DFT results

formula; space group; system; experiment; method; remark; calculated band gap [eV]
Sc3InAl2N6; C2; -1% uniaxial strain along [001]; -; rev-vdW-DF2; -; 1.23
Sn2Ge2Se3Te; Pm; -1.5% biaxial strain in the (001) plane; -; rev-vdW-DF2; -; 0.19
rhombohedral MoSeTe; #160; strained +6.75% in shear between [1-100] and [11-20]; -; WC; -; 0.52
Nb2CN; Pm; -2% biaxial strain in the (100) plane; -; r2SCAN; -; 0.00
Mg2Zn2STe3; Pm; +1.6% biaxial strain in the (001) plane; -; HSE06@PBE; -; 1.35
orthorhombic NbTaY2O8; #21; -; -; PBE0@PBE; -; 4.70
rhombohedral InScN2; #166; -; -; AM05; -; 1.79
orthorhombic SnMg2Se3; #71; -; -; HSE06; -; 1.03
rhombohedral FeCdOS; #160; -0.5% [0001] uniaxial strain; -; PBEsol; -; 0.00
monoclinic Al2GaInN4; #6; +2.4% biaxial strain parallel to (010), zero out-of-plane strain; -; PBE; -; 1.43
trigonal GeBi3InTe7; #156; at 1 GPa; -; LDA; doubtful: the gap is so narrow that the bands may be crossed or inverted; 0.12
monoclinic Na2H8AsPO10; #6; at 6 GPa; -; revPBE; -; 4.98
orthorhombic antimony telluride (Sb2Te3); #71; -; Sb2Te3 (rhombohedral, R-3m): band gap 0.3 eV; PBE; -; 0.00
Al3PAs2; Cmc21; -; -; RPBE; -; 1.88
tetragonal GaInPAs; #115; biaxial ε∥ = -3.6%, (110) plane; -; rev-vdW-DF2; doubtful: the gap is so narrow that the bands may be crossed or inverted; 0.14
cubic Cd3Na2Te4; #215; at the lattice parameters of Na2Mg3Te4; -; PBE0; -; 2.60
FeCo4; I4/mmm; +1% uniaxial strain along [100]; -; PBE; -; 0.00
rock-salt tin antimonide; #225; biaxial ε∥ = +2.4%, (001) plane; unstrained SnSb (phase not stated): band gap 0 eV (a metal, no gap); LDA (VWN); -; 0.00
monoclinic Mo2W2SeTe7; #6; biaxial ε∥ = -2%, (001) plane; -; r2SCAN; -; 0.00
Ni2CdBr6; -; sheet; -; HSE06; -; 3.52
monoclinic Al2Ga3InP6; #8; biaxial ε∥ = +1.6%, (100) plane; -; PBE; -; 1.21
Li2MgC2O6; R-3; -; -; HSE06; -; 6.54
Ga2AlN3; Cm; -; Ga2AlN3 (alloy, P63mc): band gap 4.09 eV (film, photoluminescence peak); PBEsol+D3; -; 2.48
monoclinic MnCdTe2; #8; strained +1.5% in shear between [100] and [010]; unstrained MnCdTe2 (alloy, F-43m): band gap 2.2 eV (293 K, optical absorption edge); HSEsol; doubtful: the step to a band edge, which was taken from another method's bands, may not hold here; 2.11
MgZn2O3; P3m1; -; MgZn2O3 (alloy, P63mc): band gap 3.99 eV (film, optical transmission); GLLB-SC; -; 3.15
InGa3Se3S; P3m1; -2% biaxial strain in the (0001) plane; -; PBE+D3(BJ); -; 1.15
HfNbO4; I-4m2; -; -; LAK; -; 0.00
monoclinic Al3Ga3In2N8; #6; biaxial ε∥ = -1%, (100) plane; -; LDA; -; 1.62
wurtzite magnesium oxide; -; +0.8% [11-20] uniaxial strain; unstrained MgO (Fm-3m): band gap 7.8 eV (direct); LDA; -; 3.19
hexagonal W3Ta2CN4; #187; -; -; TPSS; -; 0.00
Bi2IBr; Cm; +3% shear strain between [100] and [010]; BiBr0.5I0.5 (alloy, C2/m): band gap 0.1 eV (77 K, laser ARPES on cleaved); HSE06@PBE; -; 0.81
InGaTe2; P-6m2; -; -; PBE+D3(BJ); -; 0.20